First-principles data

Task: estimate the N12 result for In₃AlAs₂Sb₂ in Pmm2, No. 25.
Answer: volume per atom 30 Å^3/atom

Task: estimate the rev-vdW-DF2 result for Zr₂TiS₃Se₃ in R3, No. 146 (uniaxially strained by -1% along [112̄0]).
Answer: volume per atom 23 Å^3/atom

Task: estimate the DFT-r2SCAN result for Zn₂Hg₃SeTe₄ in Immm, No. 71.
Answer: volume per atom 26 Å^3/atom

Q: What does DFT-r2SCAN give for MoRh₃Al₂ in P4/mmm, No. 123 (uniaxially strained by +1.5% along [001])?
A: The volume per atom is 14 Å^3/atom.

Task: estimate the DFT-r2SCAN result for Ag₂F₃ in R3̄c, No. 167 (initial space group R3̄c).
Answer: volume per atom 14 Å^3/atom

Q: What does DFT-PBEsol give for Zr₂N₂O in C2/m, No. 12?
A: The volume per atom is 12 Å^3/atom.

Q: What does rMS-RPBEl give for PtPd₂Au in P4/mmm, No. 123 (+1% biaxial strain parallel to (001))?
A: The volume per atom is 15 Å^3/atom.

Q: What does r2SCAN-L give for ZrB₁₂ in Fm3̄m, No. 225?
A: The volume per atom is 8 Å^3/atom.
Measurements on ZrB12 (Fm-3m) find a volume of 7.82 Å³/atom (293 K, diffraction).

Q: What does PET-OMat-S (machine-learned potential) give for stannite-type Cu₂ZnGeSe₄ (+0.75% biaxial strain parallel to (110))?
A: The volume per atom is 23 Å^3/atom.
As measured, unstrained Cu2ZnGeSe4 (I-42m) has a volume of 21.73 Å³/atom (diffraction).

Task: estimate the DFT-r2SCAN result for Ba2AlNbO6 in Fm-3m (+1% biaxial strain in the (111) plane).
Answer: volume per atom 13 Å^3/atom

Task: estimate the DFT-HSE06 result for PdAl3Bi3 in I4mm.
Answer: volume per atom 22 Å^3/atom

Q: What does DFT-HSE06 give for HfSn₃O₈ in P422, No. 89?
A: The volume per atom is 11 Å^3/atom.

Q: What does DFT-PBEsol give for Mn3Fe2Co in Cm?
A: The volume per atom is 11 Å^3/atom.

Q: What does DFT-PBEsol give for Ti₂MnNi₂CoAl₂ in P4̄m2, No. 115?
A: The volume per atom is 12 Å^3/atom.

Task: estimate the DFT-HSE06 result for Rh3Sn4 in R-3m.
Answer: volume per atom 19 Å^3/atom

Task: estimate the SOGGA result for TaRuCoAl in Pmmm.
Answer: volume per atom 14 Å^3/atom

Q: What does DFT-r2SCAN give for Nb₂Fe₃Pt₃ in Pmmm, No. 47?
A: The volume per atom is 14 Å^3/atom.

Q: What does PET-OMat-S (machine-learned potential) give for PbGe₂Si₅ in Pmm2, No. 25?
A: The volume per atom is 23 Å^3/atom.

Q: What does DFT-HSE06 give for ordered Hg₀.₆Zn₀.₄S in R3m, No. 160?
A: The volume per atom is 24 Å^3/atom.

Task: estimate the DFT-r2SCAN result for Ta₇W in Cmmm, No. 65 (uniaxially strained by +2% along [100]).
Answer: volume per atom 18 Å^3/atom

Q: What does MACE-MPA-0 (machine-learned potential) give for ordered Cs₀.₅K₁.₅S in I4̄2d, No. 122?
A: The volume per atom is 38 Å^3/atom.

Q: What does DFT-r2SCAN give for IrPtNi2Al4 in I4mm (+1.5% uniaxial strain along [110])?
A: The volume per atom is 13 Å^3/atom.

Task: estimate the DFT-PBEsol result for Li3BiSe4 in Cmmm.
Answer: volume per atom 20 Å^3/atom

Q: What does PET-OMat-S (machine-learned potential) give for CsMg3ZnPAs2 in Pmm2?
A: The volume per atom is 26 Å^3/atom.